Crystal & Symmetry & System & observed & Functional & Remark & Result \\
\hline
HfVO3(AsO4) & R3 & - & - & DFT-r2SCAN & - & density 3.86 g/cm³; cohesive energy 5.87 eV/atom \\
Cs$_2$CuS$_4$Ta & Fddd & - & - & r²SCAN+rVV10 & - & magnetic moment 0.00 μB per atom \\
Ba$_3$BiCsPb & Pmc2$_1$ & - & - & r²SCAN+rVV10 & - & formation energy -0.81 eV per atom \\
Ba$_5$Co$_5$O$_{14}$ & C2 & - & - & r²SCAN+U & - & calculated least direct gap 1.32 eV \\
CeCs$_2$I$_6$Tl & Fm-3m & - & - & r²SCAN+U & the magnetic order is undecided & magnetic moment 0.10 μB per atom \\
CaSbSr & P4/nmm & - & - & r²SCAN+rVV10 & - & density 4.09 g/cm³; energy above competing phases 69 meV/atom; cohesive energy 3.37 eV/atom; states at Fermi level 0.14 per eV per atom \\
MoReTa$_2$ & Fm-3m & - & - & DFT-r2SCAN & - & volume 16.4 Å³ per atom \\
Nb2V4ZnAl & P4/mmm & - & - & DFT-r2SCAN & - & calculated band gap 0.00 eV \\
Br$_3$IrTe$_6$ & R-3c & - & - & DFT-HSE06 & - & calculated band gap 1.69 eV \\
At$_6$K$_2$Ti & P2$_1$/c & without spin polarization & - & r²SCAN+rVV10 & - & density 6.18 g/cm³ \\
rhombohedral BaTiO3 & R3m & - & BaTiO3 (tetragonal perovskite, P4mm): electronic permittivity = 5.3 (single crystal, ellipsometry) & DFT-r2SCAN & - & electronic permittivity by r2SCAN 5.24 \\
TlBiSeI2 & P21/m & - & - & rev-vdW-DF2 & - & calculated band gap 1.02 eV \\
PdRh$_2$Sn & Fm-3m & - & - & DFT-PBEsol & - & density 11.75 g/cm³; states at Fermi level 1.68 per eV per atom \\
BCTh & Cmcm & without spin polarization & BCTh (P4122): density = 9.47 g/cm³ (from unit cell) & DFT-r2SCAN & - & density 9.61 g/cm³; cohesive energy 7.11 eV/atom; states at Fermi level 0.54 per eV per atom \\
CaAl2S4 & I-4 & - & - & r²SCAN+rVV10 & - & density 2.34 g/cm³; energy above competing phases 54 meV/atom; cohesive energy 4.73 eV/atom \\
K$_3$S$_4$Ta & Pnma & - & - & r²SCANh & - & magnetic moment 0.00 μB per atom \\
lanthanum borate & Pm-3m & - & - & DFT-r2SCAN & - & magnetic moment 0.00 μB per atom \\
InNaPt$_6$Zn$_4$ & Cmmm & - & - & DFT-r2SCAN & - & formation energy -0.54 eV per atom \\
Be$_2$KNaP$_2$ & P2$_1$/m & - & - & DFT-r2SCAN & - & formation energy -0.53 eV per atom \\
Lu$_2$O$_4$Zn & Fd-3m & - & - & DFT-HSE06 & - & calculated least direct gap 4.18 eV \\
K2P2S6 & Immm & - & - & r²SCAN+rVV10 & - & formation energy -0.80 eV per atom \\
rubidium tetrachloropalladate & I4/mmm & - & - & DFT-r2SCAN & - & density 3.48 g/cm³; cohesive energy 3.13 eV/atom; states at Fermi level 0.194 per eV per atom \\
Cu2BeRe4O16 & I4122 & - & - & DFT-r2SCAN & - & volume 39.7 Å³ per atom \\
bct Si & I4/mmm & - & Si (diamond, Fd-3m): band gap = 1.17 eV & DFT-r2SCAN & - & calculated band gap 0.39 eV \\